First-principles data

Compound	Space group	Functional	Calculated max. energy gap near E_F [eV]	Calculated HOMO-LUMO gap [eV]	experimental value
Sn₂TiO₄	P4₂/mbc	r2SCAN	1.228	1.228	optical gap = 1.5 eV (roughly, the onset of the photovoltage, at an unstated temperature, by surface photovoltage spectroscopy, on a powder)